Within r2SCAN meta-GGA, orthorhombic LuBO$_{3}$ (lutetium borate) [#63] is found to have an average volume per atom of 10.4 Å³ per atom. When LuBO3 (R-3c) is measured, the volume is 11.31 Å³/atom (diffraction).
rhombohedral ordered In$_{0.5}$Ga$_{0.5}$Te [#160] (temperature: 600, bands: hse06, carriers: electrons, doping: 19) was studied in AMSET without the carriers' screening of phonons (r2SCAN's bands fitted to HSE06's, with spin-orbit coupling), where its AMSET electron drift mobility at T = 600 K equals 133 cm²/(V s), its AMSET electron mobility along the second-best axis at 600 K equals 129 cm²/(V s), its POP share of the total electron scattering rate at 600 K (pure crystal) equals 87 %, its 1/τ$_{POP}$ (electrons, pure crystal, 600 K) equals 47.2 per ps, its electron mobility at n = 10¹⁹ cm⁻³ and 600 K (AMSET) equals 102 cm²/(V s) and its σ (AMSET, n$_{e}$ = 10¹⁹ cm⁻³, T = 600 K) equals 163 S/cm.
A (511)-oriented surface of orthorhombic Pt$_{5}$Zn$_{4}$Ga [#65] was studied in r2SCAN+rVV10, where its E$_{surf}$ equals 1.65 J/m².
Within DFT (PBEsol), CaMg5Ta2O2N6 [Pc] is found to have an incompressibility of 145 GPa.
Within r2SCAN0, of the electrons alone, at long wavelengths, CsAlO2 [P2/m] is found to have a birefringence magnitude of 0.014 and a refractive index n of 1.674.
Mo2Ge3Te [Cm] was studied in HSE06 hybrid DFT, where its net spin moment equals 0.00 μB per atom.
low-temperature argyrodite Cu$_{8}$GeS$_{6}$ was studied in r2SCAN meta-GGA, where its average volume per atom equals 16.3 Å³ per atom. In experiments on it, the volume is 16.14 Å³/atom (diffraction).
monoclinic OsW$_{2}$Te$_{4}$ [#12] was studied in r2SCAN+rVV10 (remark: the magnetic order is undecided), where its net spin moment equals 0.00 μB per atom.
Within r2SCAN meta-GGA, trigonal Ca$_{4}$SnTe$_{5}$ [#164] is found to have a net spin moment of 0.00 μB per atom.
rhombohedral In$_{4}$S$_{5}$ [#166] was studied in r2SCAN+rVV10, where its mass density equals 5.16 g/cm³, its E$_{hull}$ (compound itself excluded from the hull) equals 69 meV atom⁻¹, its E$_{coh}$ equals 3.56 eV per atom and its density of states at the Fermi level equals 0.21 per eV per atom.
tetragonal Zn$_{14}$Ta$_{13}$S$_{15}$ [#115] was studied in r2SCAN meta-GGA, where its ΔE$_{f}$ equals -0.58 eV per atom.
trigonal YGeAsO$_{6}$ [#163] was studied in r2SCAN meta-GGA, where its mass density equals 5.45 g/cm³, its E$_{hull}$ (compound itself excluded from the hull) equals 42 meV atom⁻¹ and its E$_{coh}$ equals 5.41 eV per atom.
Within r2SCAN meta-GGA, SnGeTe2 [Cc] is found to have a mass density of 5.99 g/cm³, an E$_{hull}$ (compound itself excluded from the hull) of 32 meV atom⁻¹ and an E$_{coh}$ of 3.05 eV per atom.
Within r2SCAN, with independent particles, cubic Bi$_{5}$Se$_{8}$ [#216] is found to have an imaginary refractive index k of the film at 193 nm of 1.77, a film refractive index at 193 nm of 0.88 and a thickness giving an optical density (OD) of 3 at a wavelength of 193 nm of 65 nm.
Within r2SCAN meta-GGA, niobium iron antimonide half-Heusler is found to have a high-frequency dielectric constant ε$_{∞}$ (r2SCAN) of 22.03.
orthorhombic Sc$_{3}$Hf$_{3}$Os$_{4}$Ir$_{2}$ [#25] was studied in r2SCAN meta-GGA, where its shear modulus μ equals 109 GPa and its E equals 277 GPa.
Within HSE06 hybrid DFT, monoclinic ordered Hf$_{0.5}$Ti$_{0.5}$Nb$_{2}$O$_{4}$N$_{2}$ [#4] is found to have a ΔE$_{f}$ of -2.35 eV per atom.
monoclinic GeSi$_{2}$O$_{6}$ [#5] was studied in r2SCAN meta-GGA, where its average volume per atom equals 12.9 Å³ per atom.
Within HSE06 hybrid DFT, orthorhombic Bi$_{2}$Al$_{4}$O$_{9}$ [#55] is found to have a calculated bandgap of 4.04 eV.
Within r2SCAN meta-GGA, Na2Ga11O17 [R-3m] is found to have a variation of reflectance R with polarisation at 633 nm of 0 points, an imaginary part of the interband dielectric function averaged over 800–2500 nm of 1.0, a ⟨σ$_{abs}$⟩/V over the 700–1350 nm band for a small sphere in H₂O of 20.8 μm² per μm³ and a ⟨σ$_{abs}$⟩/V over the 400–700 nm band for a small sphere in H₂O of 0.9 μm² per μm³.
Within HSE06 hybrid DFT, rhombohedral ZnGa$_{4}$As$_{4}$S [#160] is found to have a κ$_{lat}$ (a axis, 300 K, HSE06 BTE) of 22.03 W/(m K), a lattice thermal conductivity along the b axis at 300 K from the Boltzmann transport equation with HSE06 of 22.03 W/(m K), a BTE-predicted c-direction phonon thermal conductivity κ$_{ph}$ at 300 K in HSE06 of 16.83 W/(m K), a MFP below which phonons contribute 50% of κ$_{lat}$ at 300 K (HSE06, BTE) of 222.2 nm, an isotropic average of κ$_{l}$ at 300 K in the absence of isotopic disorder (HSE06 Boltzmann transport calculation) of 20.66 W/(m K) and a four-phonon scattering fraction for heat-carrying phonons at 300 K (BTE, HSE06) of 9.1 %.
trigonal Cu$_{7}$Ni$_{2}$Te$_{12}$ [#162] was studied in r2SCAN meta-GGA, where its ρ(300 K) equals 80.9 uOhm cm.
Within G₀W₀@r2SCAN, with spin-orbit coupling where it matters, averaged at 300 K, over all directions, orthorhombic Bi$_{2}$TiO$_{5}$ [#36] (start: r²SCAN, carriers: electrons) is found to have a mean G₀W₀ electron effective mass of 0.40 mₑ.
trigonal Al$_{2}$Si$_{7}$C$_{7}$N$_{2}$ [#156] was studied in HSE06 hybrid DFT, where its calculated bandgap equals 1.12 eV.